Simulation summary

Cd3SeS2 in Fdd2
functional: the study of doping limits (r2SCAN, against HSE06's band edges)
depth of the n-type pinning level below the bottom of the conduction band: -0.946 eV
Fermi-level limit for hole doping, measured upward from the top of the valence band: -0.04 eV

MnCoAl5(100) surface in P4/mmm
functional: r²SCAN
surface energy γ: 1.5 J/m2

Y2SiTe(100) surface in I4_1/amd
functional: RPBE
C adsorption energy (RPBE): 1.87 eV

ThB4 in P4/mbm, (221) surface
functional: r2SCAN+rVV10
WF: 3.4 eV

Sn(SeO4)2 in P-3
functional: r²SCAN
theoretical density: 4.28 g cm⁻³
formation energy ΔE_cp relative to the most competing phases: 58 meV/atom
cohesive energy per atom: 3.70 eV per atom

Sc2(CN2)3 (scandium carbodiimide) in R-3c
functional: r2SCAN+rVV10
elastic shear modulus: 30 GPa
modulus of elasticity in tension: 80 GPa

Ac3AlS6(131) surface in Cmc2_1
functional: r2SCAN+rVV10
surface energy γ: 0.8 J/m2

Ni7Ge4 in Cmcm, (150) surface, no spin
functional: r²SCAN
WF: 4.8 eV

ordered Sn0.75Ge0.25O2 in Immm, W substitutional on Ge
functional: the study of a defect in HSE06 (with r2SCAN's lattice and size correction)
deepest defect level from the nearest band edge (HSE06): 1.03 eV

Al2SnS4 in Cccm
functional: r2SCAN+rVV10
theoretical density: 3.20 g cm⁻³
formation energy ΔE_cp relative to the most competing phases: 35 meV/atom
cohesive energy per atom: 4.34 eV per atom

HfTe7S8O32 in P1
functional: HSE
V/N: 16 Å³ per atom

AuRu11O48 in P1
functional: r2SCAN+rVV10
elastic shear modulus: 8 GPa
modulus of elasticity in tension: 20 GPa

CsCuO(110) surface in Cmcm
functional: r2SCAN+rVV10
IP: 1.6 eV

AgHg2InSe4 in Cm
functional: HSE
theoretical direct gap E_g^dir: 0.21 eV
theoretical E_gap with SO coupling: 0.19 eV

CuAlTeS in Cc
functional: HSE
theoretical direct gap E_g^dir: 2.51 eV

Y3Hf4N8 in C2/m
functional: r²SCAN
theoretical density: 8.98 g cm⁻³
formation energy ΔE_cp relative to the most competing phases: 149 meV/atom
cohesive energy per atom: 6.89 eV per atom
density of states at the Fermi level: 0.11 per eV per atom

Li2ZrTeO6 in R3
functional: an optimally tuned hybrid with spin-orbit coupling
theoretical energy band gap: 5.8 eV
expt.: band gap 4.06 eV

ordered AgI0.8Cl0.2 in R3m
functional: the study of doping limits (r2SCAN+rVV10, against HSE06's band edges)
depth of the n-type pinning level below the bottom of the conduction band: 1.68 eV
Fermi-level limit for hole doping, measured upward from the top of the valence band: -0.17 eV

TlGaSe2 (thallium gallium selenide) in I4/mcm
functional: r2SCANh
heat of formation: -0.7 eV per atom

Sr2CdO3 in C2/c
functional: r²SCAN
V/N: 17 Å³ per atom

SrLaAgS3 in Pnma
functional: r²SCAN
theoretical density: 4.97 g cm⁻³
formation energy ΔE_cp relative to the most competing phases: 19 meV/atom
cohesive energy per atom: 4.81 eV per atom

CaB6 (calcium boride) in Pm-3m, (211) slab
functional: r²SCAN
WF: 4.2 eV
expt.: CaB6 (Pm-3m): work function 2.86 eV (Richardson constant 2.6 A/cm2K2)

Tl2HfO3 in P2_1/m, interstitial Mg atom
functional: a hydrogen-like model (on r2SCAN+rVV10's band mass)
remark: a hydrogen-like estimate
HSE06 donor charge transition level below the conduction band minimum: 0.01 eV
deepest defect level from the nearest band edge (HSE06): 0.04 eV

Sr in Fm-3m
functional: r2SCAN+rVV10
B_0: 12 GPa
expt.: bulk modulus 11.61 GPa (fcc, 298 K, annealed)

TiTa2B2 in P4/mbm, (210) surface
functional: r²SCAN
surface energy γ: 3.2 J/m2

MnP4O11 in P21/c
functional: r2SCAN+U
ΔG_OH*: 0.89 eV
oxygen evolution overpotential η: 0.92 V
ΔG(OH* → O*): 2.15 eV
unsigned offset of the step free energy ΔG(OH → O) from 1.6 eV: 0.55 eV

LaHBrF in R-3m
functional: an estimate of Ce³⁺'s light (PBEsol ΔSCF and a learned potential's force constants)
estimated Stokes shift for trivalent cerium: 0.59 eV
predicted full width at half maximum of each of the two Ce³⁺ emission sub-bands at 300 K: 365 meV

Mg3WO6 in P2_1/c
functional: r²SCAN
ion-clamped dielectric constant (r²SCAN): 4.11

CdGeO3 in C2/c, (11-1) surface
functional: r²SCAN
surface energy γ: 0.9 J/m2

Ti4CuN2 in Cmcm
functional: r²SCAN
lowest formation energy of an A_B + B_A antisite defect pair: 3.85 eV

D03 TaW3
functional: r²SCAN
elastic shear modulus: 128 GPa
modulus of elasticity in tension: 335 GPa

LiCuIn2Se4 in I-4
functional: r²SCAN
elastic shear modulus: 19 GPa
modulus of elasticity in tension: 50 GPa